How well do first-principles methods describe wurtzite GaN?

C33: calculated: HSE06 396.3 GPa; r²SCANh 411 GPa; OFR2 379 GPa; r²SCAN+D3(BJ) 382.5 GPa; PBEsol+D3(BJ) 372.6 GPa; PBE0 403 GPa; LAK 391 GPa; BLYP 339 GPa; r²SCAN 400 GPa; PBE 354.1 GPa; LDA 403.3 GPa; PET-OMAD-S (machine-learned potential) 366.8 GPa; HSEsol 420 GPa; PET-MAD-S 1.6 (machine-learned potential) 381.6 GPa | experiment: 398 GPa (single crystal, 300 K); 390 GPa (wurtzite, 298 K)
Cohesive energy: calculated: diffusion Monte Carlo on cohesion (with LDA's fixed nodes) 4.71 eV/atom; RPA, on the r²SCAN structure 4.38 eV/atom; diffusion Monte Carlo, on the r²SCAN structure 4.7 eV/atom; AFQMC, on the r²SCAN structure 4.61 eV/atom; r²SCAN 4.47 eV/atom; the RPA on formation and cohesion (on r²SCAN's orbitals) 4.38 eV/atom; r²SCAN+rVV10 4.63 eV/atom; AFQMC 4.605 eV/atom; PBE 4.4 eV/atom; AFQMC on cohesion (with the RPA's size correction) 4.609 eV/atom | experiment: 4.48 eV per atom (printed per chemical bond, four bonds per atom pair); 206 kcal/mol, or 4.47 eV per atom; 4.53 eV per atom (wurtzite); 901 kJ/mol, or 4.67 eV per atom (heats of formation)
Longitudinal speed of sound: calculated: PW91 7.441 km/s; HSE06 7.582 km/s; MACE-MPA-0 (machine-learned potential) 6.994 km/s; r²SCAN+rVV10, from the elastic constants 7.57 km/s; PBEsol+D3(BJ) 7.199 km/s; r²SCAN 7.56 km/s; PET-MAD-S 1.6+D3(BJ) (machine-learned potential) 7.416 km/s; PET-OMat-S+D3(BJ) (machine-learned potential) 7.373 km/s; LDA 7.488 km/s; PBE 7.245 km/s; MACE-MPA-0+D3(BJ) (machine-learned potential) 6.97 km/s; PET-OMat-S (machine-learned potential) 7.429 km/s; PBEsol 7.374 km/s; SevenNet-0+D3(BJ) (machine-learned potential) 7.088 km/s | experiment: 7.8 km/s (from the single-crystal elastic constants); 7.799 km/s (single crystal, average of measured single-crystal elastic constants)